Calculated properties

1. CuAu-ordered In$_{0.5}$Ga$_{0.5}$Sb, -2.4% uniaxial strain along [100]: MACE-MPA-0 (machine-learned potential) V/N 32 Å³ per atom
2. CdGa$_{2}$O$_{4}$ [R3m]: DFT-PBEsol V/N 12 Å³ per atom
3. WNb [Cmmm]: MACE-MPA-0 (machine-learned potential) V/N 17 Å³ per atom
4. MnSe [P6$_{3}$/mmc]: PET-OMat-S (machine-learned potential) V/N 19 Å³ per atom; vs expt.: MnSe (P63mc): volume 24.70 Å³/atom (diffraction)
5. ZrSiC$_{2}$ [P3m1], P3m1 order with 38% unlike pairs: DFT-PBEsol V/N 13 Å³ per atom
6. Al$_{2}$Cu [I4/mmm]: DFT-PBE V/N 15 Å³ per atom; vs expt.: Al2Cu (I4/mcm): volume 14.96 Å³/atom (diffraction)
7. RuFe [Pm-3m]: SCAN (remark: doubtful) V/N 13 Å³ per atom
8. Cd2SeTe [P3m1], at 8 GPa: DFT (r2SCAN) V/N 28 Å³ per atom
9. orthorhombic ZnSiN2 [Pna21], at 20 GPa: DFT (LDA) V/N 9 Å³ per atom
10. ZnSO$_{4}$ [F$\bar{4}$3m], at 3 GPa: SevenNet-l3i5 (machine-learned potential) V/N 19 Å³ per atom; vs expt.: ZnSO4 (Pnma) at ambient pressure: volume 11.55 Å³/atom (diffraction)
11. ordered TiSi$_{0.75}$Ge$_{0.25}$ [P2/m]: DFT-PBEsol V/N 15 Å³ per atom
12. FeVAs2 [Pmn2_1]: DFT-PBEsol V/N 14 Å³ per atom
13. AuAg$_{9}$In$_{2}$ [Cmmm], +1.2% biaxial strain in the (001) plane: PET-OMAD-S (machine-learned potential) V/N 17 Å³ per atom
14. NaBaZrBiO$_{6}$ [P4$_{2}$/mmc]: DFT (r2SCAN) V/N 14 Å³ per atom
15. Mo4S3Te5 [Pm], +3% biaxial strain in the (001) plane: PBE+D3(BJ) V/N 22 Å³ per atom
16. ordered In$_{0.25}$Ga$_{0.375}$Al$_{0.375}$N [Pm]: DFT-PBEsol V/N 12 Å³ per atom
17. D022 NbPd$_{3}$, -1.2% biaxial strain in the (100) plane: PET-OMat-S (machine-learned potential) V/N 16 Å³ per atom; vs expt.: unstrained NbPd3 (I4/mmm): volume 15.01 Å³/atom (diffraction)
18. BeZnSe$_{2}$ [P3m1]: DFT-PBE V/N 20 Å³ per atom
19. Sr$_{2}$Mn$_{2}$O$_{5}$ [Pbam], -0.75% biaxial strain in the (010) plane: DFT-PBEsol (remark: not the ground state) V/N 12 Å³ per atom; vs expt.: unstrained Sr2Mn2O5 (Pbam): volume 12.58 Å³/atom (diffraction)
20. ordered MgGe$_{0.5}$Si$_{0.5}$O$_{3}$ [R3], R3 order with 25% unlike pairs: rigid-ion Morse (force field) V/N 10 Å³ per atom
21. VNb [P2$_{1}$/m]: DFT-PBEsol V/N 15 Å³ per atom
22. C40 TaSi$_{2}$ [P6$_{4}$22], -3% uniaxial strain along [1-100]: PET-OMAD-S (machine-learned potential) V/N 14 Å³ per atom; vs expt.: unstrained TaSi2 (P6422): volume 14.47 Å³/atom (diffraction)
23. Sn2OF2 [C2/m], -1.5% uniaxial strain along [001]: rev-vdW-DF2 V/N 19 Å³ per atom; vs expt.: unstrained Sn2OF2 (C2/m): volume 18.87 Å³/atom (diffraction)
24. low quartz (SiO$_{2}$): CHGNet 0.3.0 (machine-learned potential) V/N 14 Å³ per atom; vs expt.: volume 12.56 Å³/atom (298 K, diffraction)
25. ordered Sn$_{0.75}$Si$_{0.25}$C [P$\bar{4}$3m], -0.5% biaxial strain in the (001) plane: PET-OMat-S (machine-learned potential) V/N 15 Å³ per atom
26. Sn$_{3}$Ge$_{4}$Si$_{5}$ [P3m1], -1.5% biaxial strain in the (0001) plane: PET-OMAD-S (machine-learned potential) V/N 24 Å³ per atom
27. WSSe [P$\bar{3}$m1], -1.2% biaxial strain in the (0001) plane: PET-OMat-S+D3(BJ) (machine-learned potential) V/N 18 Å³ per atom
28. Tl$_{3}$SbS$_{3}$ [R3m]: SevenNet-0 (machine-learned potential) V/N 30 Å³ per atom
29. As$_{3}$Se$_{2}$S [P$\bar{3}$m1], at 10 GPa: PET-OMat-S (machine-learned potential) V/N 18 Å³ per atom
30. RuO4 [P-43n], -1.2% biaxial strain in the (111) plane: rev-vdW-DF2 V/N 15 Å³ per atom
31. Ti$_{4}$WN$_{5}$ [Immm]: vdW-DF2 V/N 10 Å³ per atom
32. BiVO$_{3}$ [P4mm]: DFT-PBEsol V/N 12 Å³ per atom